Within DFT-PBEsol, P substituting for S (site 3 of 4) in Cd6ZnS4Se3 [R3m] (1 in 12) (remark: doubtful: it relaxed to a cell whose proportions differ from the given one's by over 8%) is found to have a substitution energy E_sub of 2.28 eV.
Experimentally, undoped CaMg2N2 (trigonal P-3m1) has a band gap of 3.2 eV (powder, 300 K, diffuse reflectance). Within hybrid DFT (HSE06), Se substituting for N in CaMg2N2 [P-3m1] (1 in 12) is found to have a theoretical largest spacing between adjacent energy levels near the Fermi level of 2.908 eV and a theoretical energy of the lowest unoccupied state relative to the highest occupied state of 0.000 eV.
The (110) surface of CdHgTe2 [I-42d] (6.9 Å film) was studied in HISS, where its ionization potential equals 5.74 eV.
Within r2SCAN+D3(BJ)-ATM, the (11-20) surface of RbScS2 [R-3m] (7.6 Å film) is found to have a surface energy γ of 0.62 J m-2.
Within BEEF-vdW, In_Zn in cobalt zinc carbide (Co3ZnC) [R-3m] (site fraction 1/7) is found to have a DOS within ~0.4 eV of EF of 0.937 states/eV per atom, a spin polarisation of the electronic states near the Fermi level of -26.22 %, a total magnetization of the cell of 6.869 μ_B and a maximum local spin moment of 0.427 μ_B.
Pd substituting for Nb in 2H-NbS2 [P63/mmc] (1 in 8) was studied in r2SCAN+D3(BJ), where its a-axis lattice constant equals 3.318 Å, its unit-cell edge length c equals 12.01 Å, its average distance from the dopant site to its 6 nearest neighbors equals 2.516 Å and its relative change in volume per atom equals -0.064 %.
Within hybrid DFT (HSE06), a sheet of Hf2Pt2S3Se5 (remark: doubtful) is found to have a conduction band minimum below the vacuum level of 4.72 eV.
Sr2B2S5 [P1] was studied in DFT (r2SCAN), where its a-axis lattice constant equals 5.656 Å, its lattice constant b equals 6.086 Å and its unit-cell edge length c equals 7.966 Å.
Within DFT-PBEsol, a (1 0 0) slab of intermetallic RuCoNiAl [I-4m2] (3.6 Å thick film) is found to have a mean nearest-neighbor separation of 2.413 Å, a slab thickness between the outermost nuclei of 2.223 Å and a shortest interatomic distance d_min of 2.386 Å.
Within DFT (r2SCAN), a (1 0 0) slab of scandium niobium silicide (ScNbSi) [I4/mmm] (3.8 Å thick film) (remark: doubtful) is found to have a DOS within ~0.2 eV of EF of 1.400 states/eV per atom.
intermetallic Fe2PtNi [I4/mmm] was studied in DFT-PBEsol, where its longitudinal sound speed in the polycrystalline material equals 5.348 km/s, its transverse elastic wave velocity in the polycrystal equals 2.837 km/s and its Debye temperature from elastic constants equals 410.8 K.
Within DFT-PBEsol, a (1 0 0) slab of intermetallic KAu3Sn3 [Pmmn] (7.0 Å thick film) is found to have a workfunction of 3.74 eV.